DFT results

Li4In3CoO8 (C2/m); PBE+U; E_f -1.95 eV per atom
PtAgCuGa (Pmmm); r2SCAN; DOS near EF (about ±0.2 eV) 0.367 states/eV per atom; mean magnitude of the group velocity on the Fermi surface 7.333 10⁵ m/s
PdCo2 (C2/m); PBE; mean distance between the palladium site and the 12 closest atoms 2.631 Å
LiNbNCl (P-6m2); PBEsol; volume per atom 13.1 A^3/atom
ZrSnO4 (Cmmm); LDA (remark: without LO-TO splitting); highest optical phonon frequency at Γ 763 cm^-1
Mg2ZnO3 (P-3m1), (0001) biaxial strain, ε = +0.75%; PBEsol (remark: without LO-TO splitting); highest optical phonon frequency at Γ 606 cm^-1
ordered W0.25Mo0.75Se2 (P-6m2); rSCAN (remark: doubtful: it includes the strain energy of another functional's geometry); E_f -0.71 eV per atom
HfSiC2 (R3m); HSE06; calculated band gap 2.01 eV
LaLuGa2O6 (P4/mmm); PBEsol; E_f -2.51 eV per atom
WSSe (P-6m2); LDA; volume per atom 18.3 A^3/atom
ZrNiGe2 (Pmn21), (010) biaxial strain, ε = +1%; MACE-MPA-0 (machine-learned potential); E_strain 1.555 meV atom⁻¹; average in-plane normal stress (+ tensile, − compressive) 1.506 GPa
Ge2SbGaTe5 (P3m1), -1.5% biaxial strain in (0001), no Poisson relaxation; LDA; DOS near EF (about ±0.2 eV) 0.289 states/eV per atom
cesium silver indium chloride double perovskite (Fm-3m), +1% uniaxial strain parallel to [111]; mBJ; CBM effective mass 0.40 m_0
cubic cesium hexafluoroaluminate, -1% uniaxial strain parallel to [111]; r2SCAN; volume per atom 19.8 A^3/atom [observed: unstrained Cs3AlF6 (Fm-3m): volume 20.26 Å³/atom (diffraction)]
anatase HfO2 (I41/amd), +0.5% biaxial strain in the (001) plane; HSE06@PBE; calculated band gap 6.23 eV [observed: unstrained HfO2 (monoclinic, P21/c): band gap 5.7 eV]
Sn2C3Si3 (R3m); PBEsol; E_f 1.13 eV per atom
AgInV2O6 (P4/mmm); PBEsol; volume per atom 10.7 A^3/atom
ordered PbTe0.5S0.5 (R-3m), same cell size and shape as In2TeS; PBEsol; mean NN distance 2.888 Å; mean distance between the lead site and the 6 closest atoms 2.943 Å
PbSb2O6 (P-31m); PBEsol; hole eff. mass (directional harmonic avg.) 0.675 m_0
CaLaCrO4 (Cmcm); r2SCAN; magnetization M 0.00 μ_B/atom
molybdenum mononitride (P63/mmc), (0001) biaxial strain, ε = +2%; PET-OMAD-S (machine-learned potential); volume per atom 10.1 A^3/atom [observed: unstrained MoN (P63mc): volume 10.01 Å³/atom (diffraction)]
TiTaGe2Si2 (C2); PBEsol; E_f -0.50 eV per atom
In2GaN3 (I-4m2); PBEsol; C44 93.21 GPa; isotropic Poisson ratio (VRH) 0.311; hardness (Vickers, empirical estimate) 9.712 GPa; isotropic aggregate VP 5.896 km s⁻¹; vt (polycrystal) 3.090 km s⁻¹; θD^el 426.7 K
cobalt (Fm-3m); vdW-DF2; C12 148.0 GPa; C44 113.6 GPa; maximum atom-resolved spin moment 1.682 Bohr magnetons; isotropic Poisson ratio (VRH) 0.308; isotropic aggregate VP 5.808 km s⁻¹; vt (polycrystal) 3.059 km s⁻¹ [observed: C12 160 GPa (298 K), C44 92 GPa (298 K), Poisson's ratio 0.337 (β (fcc), 298 K); Co (P63/mmc): transverse speed of sound 3000 m/s; Co (cubic close-packed (fcc), nanocrystalline, Fm-3m): ordered moment 1.8 μB (film, 21.6 nm, for Co, 300 K, SQUID magnetometry); Co (hcp, P63/mmc): longitudinal speed of sound 5798 m/s, or 5.798 km/s (polycrystal)]
SrSnS3 (P63/mmc); PBEsol; cell parameter a 6.701 Å; lattice constant c 6.238 Å; crystal density 4.141 g/cm^3; mean NN distance 2.701 Å
Co3N (P6322); AM05; magnetization M 0.72 μ_B/atom
6H-zinc sulfide (P63mc), P63mc starting geometry (form 1); r2SCAN; E_f -0.98 eV per atom [observed: ZnS (phase not stated): formation enthalpy -205.3 kJ/mol (298 K)]
Nb2MoN3 (Immm); r2SCAN; DOS near EF (about ±0.2 eV) 0.551 states/eV per atom
yttrium niobate (P21/c); MACE-MPA-0 (machine-learned potential) (remark: without LO-TO splitting); highest optical phonon frequency at Γ 769 cm^-1 [observed: YNbO4 (M fergusonite (monoclinic), C2/c): highest zone-centre phonon 815 cm⁻¹ (powder, Raman-active modes only, Raman spectroscopy)]
RbK5Cl6 (C2/m), (100) biaxial strain, ε = +2.25%; PBE+D3; CBM effective mass 0.46 m_0
Cu6GaPb (Pmm2); r²SCAN+D3(BJ); DOS near EF (about ±0.2 eV) 0.281 states/eV per atom
In6AlP2As5 (Cm); TPSS; calculated minimum vertical band gap 0.306 eV